Simulation summary

In$_5$PAs$_4$ [R3m, #160] by PET-OMAD-S (machine-learned potential) => lowest optical phonon at the zone centre (negative if imaginary) 31.15 cm⁻¹
Hf$_3$ZrO$_8$ [I$\bar{4}$2m, #121] by PBE (remark: doubtful: it includes the strain energy of another functional's geometry) => formation energy -3.44 eV per atom
Nb$_3$IrSi$_4$ [Pm, #6] by PET-OMat-S (machine-learned potential) => formation energy -0.45 eV per atom
Al$_2$PAs [R3m, #160] by PBEsol => calculated band gap 1.30 eV
C54 TiSi$_2$ [Fddd, #70], 7.5 GPa by r2SCAN => density of states within about 0.2 eV of the Fermi level 0.329 states/eV per atom
cubic CsPbBr$_3$ [Pm$\bar{3}$m, #221], 2 GPa by PBE+D3(BJ) => calculated band gap 1.21 eV
Hf$_3$ZrC$_3$N [Pmmm, #47] by MACE-MPA-0 (machine-learned potential) => formation energy -1.23 eV per atom
Pt$_3$Ge [C2/m, #12] by PBEsol => volume 15.0 Å³ per atom
InAlNSb [R3m, #160] by rSCAN => volume 21.6 Å³ per atom
MoRe$_3$S$_4$Te$_4$ [R3m, #160] by SevenNet-l3i5 (machine-learned potential) => lowest optical phonon at the zone centre (negative if imaginary) 59.31 cm⁻¹
MgBi$_2$O$_5$ [Cmcm, #63], 9 GPa by PBEsol => longest distance from O to its first shell of neighbours 2.461 Å, change in volume -7.474 %
MnCoNi$_2$ [Pmmm, #47] by LDA => density of states within about 0.4 eV of the Fermi level 1.373 states/eV per atom, largest spin moment on one atom 2.757 μB
AgCuIn$_2$ [Pmm2, #25], 16 GPa by r2SCAN => lattice constant a 3.010 Å, lattice constant b 4.257 Å, lattice constant c 5.165 Å, density 10.06 g/cm³, mean distance to the nearest neighbour 2.731 Å, shortest distance from In to its first shell of neighbours 2.722 Å
Ru [Im$\bar{3}$m, #229] by PBE => density 11.79 g/cm³, mean distance to the nearest neighbour 2.644 Å, lattice constant a 3.053 Å, mean distance from the Ru site to its 8 nearest neighbours 2.644 Å; vs experimental value: Ru (P63/mmc): density = 12.2 g/cm³ (at STP)
Ba$_2$Au$_3$Bi$_3$O$_8$ [R32, #155] by PBE => volume 17.4 Å³ per atom
LuVS4 [I41/amd], -1% uniaxial strain along [110] by r2SCAN => lattice constant a 8.779 Å, lattice constant c 7.195 Å, density 4.242 g/cm³, mean distance to the nearest neighbour 2.234 Å, shortest distance from Lu to its first shell of neighbours 2.758 Å, longest distance from Lu to its first shell of neighbours 2.833 Å
VAl [P-6m2], on the lattice of TiAl by PBEsol => lowest optical phonon at the zone centre (negative if imaginary) 166.9 cm⁻¹
TaNbO$_5$ [P2/m, #10], -0.5% (100) biaxial strain by PBEsol => lattice constant a 5.679 Å, lattice constant b 3.541 Å, lattice constant c 11.92 Å, density 4.901 g/cm³, mean distance to the nearest neighbour 1.856 Å, shortest distance from Ta to its first shell of neighbours 1.817 Å
FePtAs [P$\bar{6}$2m, #189] by PBE => formation energy 0.03 eV per atom
Sb$_2$TaOsO$_8$ [I$\bar{4}$, #82] by AM05 => density of states within about 0.4 eV of the Fermi level 0.253 states/eV per atom, spin polarisation near the Fermi level -17.76 %, largest spin moment on one atom 0.423 μB
SnTe$_2$ [Fd$\bar{3}$m, #227], -1.5% (001) biaxial strain by LDA => volume 29.2 Å³ per atom
CrNbSe$_4$, two-dimensional crystal, isotropic in-plane strain of -1.2% by revPBE (remark: doubtful) => energy relative to the unstrained cell 1.901 meV/atom, mean in-plane stress, positive in tension -0.717 N/m
Ti$_2$V$_2$Si$_3$Ge [Pm, #6] by r2SCAN (remark: doubtful: it includes the strain energy of another functional's geometry) => formation energy -0.52 eV per atom
Ba3SrO4 [Pm-3m], +0.75% shear strain between [110] and [001] by PBE => energy relative to the unstrained cell 0.145 meV/atom, shear stress 0.295 GPa
Cs$_2$PbSe$_3$ [C2/m, #12] by GLLB-SC (remark: doubtful) => electron effective mass 2.23 electron masses
VPtS4 [P2/m] by LDA => magnetic moment 0.18 μB per atom
Cd$_2$SeTe [R$\bar{3}$m, #166], shear strain of +3% between the [1$\bar{1}$00] and [0001] directions by r2SCAN => mean distance to the nearest neighbour 2.873 Å, shortest distance from Se to its first shell of neighbours 2.840 Å, longest distance from Se to its first shell of neighbours 2.903 Å
GaAlSb$_2$ [P3m1, #156] by PBE0@PBE => calculated smallest direct gap 1.580 eV
Na$_2$VNbO$_6$ [Fm$\bar{3}$m, #225] by LDA (remark: doubtful) => electron effective mass 0.37 electron masses
NiWO$_4$ [P2/c, #13], under uniaxial strain of -2.4% in the [001] direction by r2SCAN => largest spin moment on one atom 1.663 μB, energy relative to the unstrained cell 5.059 meV/atom, uniaxial stress, positive in tension -6.071 GPa; vs experimental value: unstrained NiWO4 (P2/c): ordered moment = 2.25 μB (single crystal, for Ni, single-crystal neutron diffraction)
TaVN$_2$ [Amm2, #38], +1.6% (001) biaxial strain by SCAN => density of states within about 0.2 eV of the Fermi level 0.077 states/eV per atom
GeMoAs$_2$F$_4$ [Amm2, #38] by PBE+D3(BJ) => density 4.028 g/cm³, mean distance to the nearest neighbour 1.948 Å, lattice constant a 5.884 Å, mean distance from the As site to its 2 nearest neighbours 2.402 Å